Calculated properties

Q: What does HLE17 give for Rb<sub>2</sub>YSbTe<sub>4</sub> (P2/m, monoclinic) (on the lattice of K2YSbTe4)?
A: The calculated E<sub>g</sub>^dir is 1.636 eV.

Task: estimate the r2SCAN+D3(BJ) result for ordered InSe<sub>0.5</sub>S<sub>0.5</sub> (Cm, monoclinic) (-2% uniaxial strain along [010]).
Answer: average transverse strain 0.965 %

Q: What does PET-OMat-S (machine-learned potential) give for NbRu2Al (Fm-3m) (+0.5% biaxial strain in the (001) plane) (remark: without LO-TO splitting)?
A: The highest Γ-point phonon frequency is 295 cm⁻¹.

Task: estimate the DFT (LDA) result for Rb<sub>3</sub>YCl<sub>6</sub> (R-3, rhombohedral).
Answer: enthalpy of formation -2.48 eV per atom

Q: What does DFT-PBEsol give for Ag<sub>2</sub>Pb<sub>2</sub>S<sub>3</sub> (C2/m, monoclinic)?
A: The B<sub>0</sub> is 37 GPa.

Task: estimate the DFT-r2SCAN result for SrMg2InSn (I4mm) (+3.6% shear strain between [110] and [001]).
Answer: near-Fermi-level density of states (DOS, window half-width ≈ 0.2 eV) 0.236 states/eV per atom, energy relative to the unstrained structure 3.886 meV atom⁻¹ and τ 1.232 GPa

Task: estimate the WC result for SrCu<sub>2</sub>Sn<sub>2</sub> (C2/m, monoclinic).
Answer: near-Fermi-level density of states (DOS, window half-width ≈ 0.2 eV) 0.394 states/eV per atom

Task: estimate the HSEsol+SOC result for TiHfCN (P4mm, tetragonal).
Answer: calculated energy band gap 0.00 eV

Q: What does DFT-r2SCAN give for Ag<sub>3</sub>O (P-31m, trigonal)?
A: The near-Fermi-level density of states (DOS, window half-width ≈ 0.4 eV) is 0.170 states/eV per atom.

Q: What does DFT-r2SCAN give for TiO<sub>2</sub> (Pnma, orthorhombic)?
A: The density is 4.533 g/cc, the average nearest-neighbor distance is 1.910 Å, the a-axis length is 9.976 Å, the b lattice parameter is 3.230 Å, the c lattice constant is 3.631 Å and the mean distance d<sub>avg</sub> of the 7 nearest atoms from the Ti site is 2.037 Å.
When it is measured, the density is 3.87 g/cm³ (TiO2-R (ramsdellite)) and a = 9.459, b = 2.958, c = 4.902 Å (diffraction, on the paper's own axes).

Q: What does SevenNet-0 (machine-learned potential) give for CdNbNi<sub>2</sub> (P4/mmm, tetragonal) (on the lattice of CdNbPt2) (remark: without LO-TO splitting)?
A: The highest Γ-point phonon frequency is 216 cm⁻¹.

Task: estimate the PET-MAD-S 1.6 (machine-learned potential) result for ScBiS<sub>2</sub> (P1, triclinic) (remark: doubtful; without LO-TO splitting).
Answer: highest Γ-point phonon frequency 332 cm⁻¹

Task: estimate the GFN1-xTB (tight binding) result for In<sub>4</sub>N<sub>3</sub>P (Pm, monoclinic).
Answer: lowest zone-centre optic mode frequency (negative when imaginary) 45.29 cm⁻¹

Task: estimate the DFT-PBEsol result for Hf<sub>2</sub>WGa<sub>3</sub> (R-3m, rhombohedral).
Answer: average volume per atom 16.8 A^3/atom

Q: What does DFT-PBEsol give for AlGeTe<sub>2</sub> (R-3m, rhombohedral)?
A: The B<sub>0</sub> is 59 GPa.

Task: estimate the DFT-PBEsol result for GaY<sub>4</sub>N<sub>5</sub> (Imm2, orthorhombic) (remark: without LO-TO splitting).
Answer: highest Γ-point phonon frequency 591 cm⁻¹

Task: estimate the DFT-PBEsol result for HfGe<sub>2</sub> (Fddd, orthorhombic) (on the lattice of TiGe2).
Answer: near-Fermi-level density of states (DOS, window half-width ≈ 0.2 eV) 0.284 states/eV per atom, orientationally averaged unscreened plasma frequency 5.963 eV and product of resistivity and electron mean free path, averaged over directions 12.50 10⁻¹⁶ Ω m²

Q: What does DFT-HSE06 give for LaScNi<sub>2</sub>Sn<sub>2</sub> (P-3m1, trigonal)?
A: The lowest zone-centre optic mode frequency (negative when imaginary) is 92.22 cm⁻¹.

Q: What does N12 give for MgGaAlSe3Te (P1)?
A: The average volume per atom is 26.7 A^3/atom.

Task: estimate the MACE-MPA-0+D3(BJ) (machine-learned potential) result for CdHgZn<sub>5</sub>O<sub>7</sub> (R3m, rhombohedral).
Answer: C44 13.00 GPa, VRH Poisson's ratio 0.404, speed of sound (longitudinal, polycrystalline) 4.699 km s⁻¹, transverse acoustic velocity v<sub>T</sub> in polycrystalline form 1.887 km s⁻¹ and elastic-constant Debye temperature T<sub>D</sub> 267.6 K

Task: estimate the DFT-HSE06 result for BaMnAs (P4/nmm, tetragonal) (on the lattice of BaMnP).
Answer: calculated energy band gap 0.00 eV

Q: What does DFT-PBEsol give for NaAgO<sub>2</sub> (C2/c, monoclinic) (remark: without LO-TO splitting)?
A: The highest Γ-point phonon frequency is 581 cm⁻¹.

Task: estimate the HSE12s result for anti-CdI2-type Ti<sub>2</sub>O (+1.5% shear strain between [11-20] and [1-100]).
Answer: calculated energy band gap 0.00 eV

Q: What does RPA@r2SCAN give for AgCu5 (Pmmm)?
A: The enthalpy of formation is 0.04 eV per atom.